Computed values

Formula & Symmetry & System & Functional & Volume [A^3/atom] & measured \\
\hline
CdSnO$_{2}$ & P4mm & - & r2SCAN+D3(BJ) & 16.7 & - \\
brownmillerite Sr2In2O5 & Ima2 & -3% uniaxial strain along [001] & SevenNet-l3i5 (machine-learned potential) & 16.0 & unstrained Sr2In2O5 (Ima2): volume = 15.46 Å³/atom (diffraction) \\
In$_{3}$Al$_{2}$As$_{4}$Sb & R3m & - & PBE+D3 & 27.9 & - \\
4H-germanium & - & - & RPBE & 24.5 & Ge (Fd-3m): volume = 22.63 Å³/atom (298 K, diffraction) \\
Ir$_{2}$PtNiSi$_{4}$ & Pm & uniaxially strained by -1.2% along [100] & PET-OMat-S (machine-learned potential) & 14.2 & - \\
HfO2 & Pca21 & - & BLYP & 11.8 & HfO2 (P21/c): volume = 11.53 Å³/atom (diffraction) \\
cubic caesium lead fluoride & - & -1.5% (001) biaxial strain & PBE+D3 & 22.7 & unstrained CsPbF3 (Pm-3m): volume = 21.77 Å³/atom (diffraction) \\
Si$_{5}$CGe$_{4}$ & R3m & uniaxially strained by +2% along [0001] & GGA-PBEsol & 19.2 & - \\
HfGe$_{4}$SiN$_{8}$ & C2/m & - & rev-vdW-DF2 & 10.6 & - \\
CdZn$_{2}$O$_{3}$ & Imm2 & -1.5% (001) biaxial strain & GGA-PBEsol & 12.9 & - \\
WV$_{2}$CrN$_{4}$ & P-3m1 & - & GGA-PBE & 8.9 & - \\
Pt$_{7}$PdGeSi$_{7}$ & Pm & uniaxially strained by -0.75% along [001] & GGA-PBEsol & 15.0 & - \\
barium monogermanide & Cmcm & - & PET-MAD-S 1.6 (machine-learned potential) & 33.1 & volume = 32.45 Å³/atom (diffraction) \\
bronze-phase titanium(IV) oxide & - & - & SevenNet-0 (machine-learned potential) & 12.2 & TiO2 (P42/mnm): volume = 10.41 Å³/atom (diffraction) \\
ZrAl & P4/mmm & uniaxially strained by -1.6% along [001] & GGA-PBEsol & 18.6 & - \\
MgCdPb$_{2}$O$_{4}$ & P4mm & - & rev-vdW-DF2 & 17.7 & - \\
delta′-NbN & P63/mmc & +1.6% uniaxial strain along [0001] & PET-MAD-S 1.6 (machine-learned potential) & 10.9 & unstrained NbN (P63/mmc): volume = 10.55 Å³/atom (diffraction) \\
Mg$_{2}$HgSeTe$_{2}$ & I-4m2 & +2.4% (001) biaxial strain & GGA-PBE & 32.9 & - \\
PbGeSi$_{14}$ & P-42m & uniaxially strained by +0.8% along [001] & GFN1-xTB (tight binding) & 23.2 & - \\
SrCr$_{2}$As$_{2}$O$_{8}$ & P1 & - & PBE+U & 15.6 & - \\
Ag$_{2}$NiSn & Pmm2 & +3% (001) biaxial strain & GGA-PBEsol & 16.5 & - \\
LaCuGa$_{3}$ & I-4m2 & - & PBE+D3 & 19.0 & LaCuGa3 (I4mm): volume = 19.17 Å³/atom (293 K, diffraction) \\
Pb3Se2Te & C2/c & - & MACE-MPA-0 (machine-learned potential) & 32.0 & - \\
cubic lead hafnium oxide & - & external pressure of 16 GPa & GGA-PBEsol & 12.9 & PbHfO3 (Pbam) at ambient pressure: volume = 14.10 Å³/atom (100 K, diffraction) \\